Computed values

RPBE run on MgO (remark: of the electrons alone, at long wavelengths) finished: refraction index = 1.80, double refraction = 0.000 [expt.: refractive index = 1.74 (periclase, visible light)]
DFT (LDA) run on EuCdGeSe₄ (space group Ama2) finished: volume = 25.0 Å^3/atom
revPBE run on zircon GdVO₄ finished: stiffness matrix element C33 = 269 GPa, stiffness matrix element C44 = 40.4 GPa, stiffness matrix element C66 = 15.8 GPa
r2SCAN+D4 run on LaB₆ (space group Pm3̄m) finished: cell length a = 4.140 Å [expt.: a = 4.156 Å (cubic hexaboride)]
r2SCAN0 run on MnSiO₃ (space group P2₁/c) finished: volume = 11.3 Å^3/atom [expt.: volume = 11.39 Å³/atom (diffraction)]
RPBE run on NbN (space group Fm-3m) finished: cell length a = 4.442 Å [expt.: a = 4.4 Å (fcc)]
r2SCAN+D3 run on perovskite KZnF3 (space group Pm-3m) finished: rigidity modulus μ of the isotropic aggregate = 41.1 GPa, E_iso = 107 GPa, Poisson's ratio (polycrystalline average) = 0.296, stiffness matrix element C11 = 150 GPa, stiffness matrix element C12 = 55.5 GPa, stiffness matrix element C13 = 55.5 GPa [expt.: shear modulus = 39.2 GPa (cubic perovskite, 295 K, Hill average of measured single-crystal elastic constants, ultrasonic pulse), Poisson's ratio = 0.289 (cubic perovskite, 295 K, Hill average of measured single-crystal elastic constants, ultrasonic pulse), C11 = 134.5 GPa, C12 = 52.7 GPa]
RPBE run on forsterite (Mg2SiO4) (space group Pnma) finished: formation energy = -2.65 eV/atom [expt.: formation enthalpy = -2174 kJ/mol (298 K)]